Calculations on Sc5Te4Se in I4/mmm with r2SCAN+rVV10 yield a volume of 24.3 Å³/atom.
With HSEsol, we obtain for BaZn3O4 in Cmc21, #36 a volume of 13.1 Å³/atom.
With HSE06, we obtain for Zn3AsP in P42/nmc, #137 a volume of 19.8 Å³/atom.
Calculations on MgTi2NbN4 in Cmmm, #65 with r²SCAN yield a volume of 9.9 Å³/atom.
Calculations on Be4P2S in I-4m2 with r2SCAN+rVV10 yield a volume of 13.4 Å³/atom.
Calculations on BaMnAsF in P4/nmm, #129 with r²SCAN yield a volume of 21.9 Å³/atom.
Calculations on LiWRuRh in F-43m with HSE06 yield a volume of 13.3 Å³/atom.
Calculations on Sc3TiB8 in Fmmm, #69 with r²SCAN yield a volume of 9.6 Å³/atom.
Calculations on Tb3Al in Pm-3m, #221 with r²SCAN yield a volume of 26.9 Å³/atom.
Calculations on ScVCrGa in F-43m, #216 with r²SCAN yield a volume of 16.5 Å³/atom.
With r²SCAN, we obtain for Sc6Fe17Ga6As in Fm-3m a volume of 14.7 Å³/atom.
Calculations on HfTa13C7 in P3, #143 with r²SCAN yield a volume of 13.9 Å³/atom.
Calculations on NiSiO3 in R-3, #148 with r2SCAN+U yield a volume of 8.7 Å³/atom.
Calculations on Ge4W3N9 in P-6m2 with r²SCAN yield a volume of 11.3 Å³/atom.
Calculations on BaSr2SnSeS3 in Cm with r2SCAN+rVV10 yield a volume of 29.1 Å³/atom.
Calculations on HgS in C2/c, #15 with r2SCAN+rVV10 yield a volume of 23.9 Å³/atom. Experimentally, HgS (F-43m) has a volume of 25.05 Å³/atom (diffraction).